crystal; symmetry; functional; result; lab value
monoclinic ordered Zr0.25Ti0.75Si0.5Ge0.5; No. 6; DFT (r2SCAN); cell volume per atom 16.2 A^3/atom; -
β-quartz silica; -; DFT-PBEsol; calculated lowest direct bandgap 5.720 eV; SiO2 (P42/mnm): optical gap 8.75 eV (single crystal, 290 K, optical absorption threshold)